Calculated properties

DFT-PBEsol predicts that rutile F₂Fe (+1% axial strain in the [001] direction) has a total magnetic moment per atom of 0.00 μB/atom. When F2Fe (amorphous) is measured, the saturation moment per atom is 1.3 μB (film, approximate; saturated at high field, below 21 K, magnetization).
DFT (LDA) predicts that 1T-Cl₂Fe [P3̄m1] has a total magnetic moment per atom of 1.33 μB/atom. As measured, Cl2Fe (R-3m) has a saturation moment per atom of 1.467 μB (single crystal, in a saturating field, 4.2 K, saturation magnetisation above the metamagnetic transition).
DFT (r2SCAN) predicts that AgCrO₂ [C2/m] (ε_biax = +1.5% in the (010) plane) has a total magnetic moment per atom of 0.00 μB/atom.
DFT-PBEsol predicts that CoMnO3 [R-3] (-1.5% uniaxial strain along [0001]) has a total magnetic moment per atom of 0.00 μB/atom. In the lab, unstrained CoMnO3 (ilmenite, R-3) shows a saturation moment per atom of 0.144 μB (extrapolated to 0 K and infinite field).
DFT-PBE gives TaNbMn2Ru4 [R-3m] a total magnetic moment per atom of 1.02 μB/atom.
DFT-PBEsol predicts that Ge₆HfMn₆ [P6/mmm] has a total magnetic moment per atom of 0.86 μB/atom.
DFT (r2SCAN) predicts that ordered MnZn₀.₅Hg₀.₅Sb₂ [P3̄m1] (remark: not the ground state) has a total magnetic moment per atom of 0.76 μB/atom.
DFT-PBE gives GaNi₂Ru [Fm3̄m] a total magnetic moment per atom of 0.30 μB/atom.
DFT (r2SCAN) gives MnTe₂ [Pa3̄] a total magnetic moment per atom of 1.13 μB/atom.
DFT (LDA) gives MnPdNi2 [Pmmm] a total magnetic moment per atom of 0.00 μB/atom.
DFT (LDA) predicts that CrF₁₂IrK₆ [R3̄m] (pressurized to 2 GPa) has a total magnetic moment per atom of 0.15 μB/atom.
hybrid DFT (HSE06) gives a sheet of CrSBr (-2.4% uniaxial strain in its plane, at right angles to a shortest lattice vector) a total magnetic moment per atom of 1.00 μB/atom.
DFT-PBE predicts that BrClFe [P4/nmm] has a total magnetic moment per atom of 1.33 μB/atom.
DFT (r2SCAN) gives FeNi₃O₈Si₂ [Pmc2₁] a total magnetic moment per atom of 0.00 μB/atom.
DFT (r2SCAN) gives Fe₂MnPd₇Pt₂ [Pmm2] a total magnetic moment per atom of 1.17 μB/atom.
DFT (LDA) gives Co₅Fe₃ [Pmm2] a total magnetic moment per atom of 2.04 μB/atom.
LAK predicts that CMn₃Sn [Pm3̄m] (ε_biax = -2% in the (001) plane) has a total magnetic moment per atom of 1.70 μB/atom. In the lab, unstrained CMn3Sn (perovskite, Pm-3m) shows a saturation moment per atom of 0.42 μB (ferromagnetic, per Mn atom).
DFT-PBE predicts that CoGe [Pm3̄m] has a total magnetic moment per atom of 0.41 μB/atom.
PBE+U predicts that EuIr4P4 [P42/nmc] has a total magnetic moment per atom of 0.79 μB/atom.
PBE+U predicts that Eu₂Ge₂Zn₁₅ [R3̄m] has a total magnetic moment per atom of 0.00 μB/atom.
hybrid DFT (HSE06) predicts that Fe₄O₅ [Cmcm] has a total magnetic moment per atom of 1.56 μB/atom.
LDA+SOC predicts that MnPSe₃ [R3̄] has a total magnetic moment per atom of 0.00 μB/atom.
DFT (r2SCAN) predicts that Co₂GaO₆Sb [R3] has a total magnetic moment per atom of 0.20 μB/atom.
DFT-PBE predicts that As₄Ba₂Co₂OTi₂ [I4/mmm] (ε_biax = -1.2% in the (001) plane) has a total magnetic moment per atom of 0.08 μB/atom.
DFT-PBEsol gives CrSnF6 [R-3] (on the lattice of CuSnF6) a total magnetic moment per atom of 0.43 μB/atom.
DFT (LDA) predicts that C₂CrTa₂ [R3̄m] (ferromagnetic (112̄0) sheets with alternating magnetization) has a total magnetic moment per atom of 0.00 μB/atom.
revTPSS gives N₃Ru₂Zr [I4/mmm] a total magnetic moment per atom of 0.23 μB/atom.
revPBE gives β-BFe a total magnetic moment per atom of 0.62 μB/atom. In the lab, it shows a saturation moment per atom of 0.56 μB (extrapolated to 0 K).
DFT-PBE gives GdKSeTe [R3m] (ε_biax = +1.5% in the (0001) plane) a total magnetic moment per atom of 1.75 μB/atom.
AM05 predicts that Fe₄Ni₂Pt [R3̄m] has a total magnetic moment per atom of 1.85 μB/atom.
DFT-PBEsol gives CrN₂Na [I4̄2d] (ε_biax = +1.6% in the (001) plane) a total magnetic moment per atom of 0.18 μB/atom.
DFT-PBE gives Fe2Pt3Ni3 [Cmmm] (at 20 GPa) a total magnetic moment per atom of 1.16 μB/atom.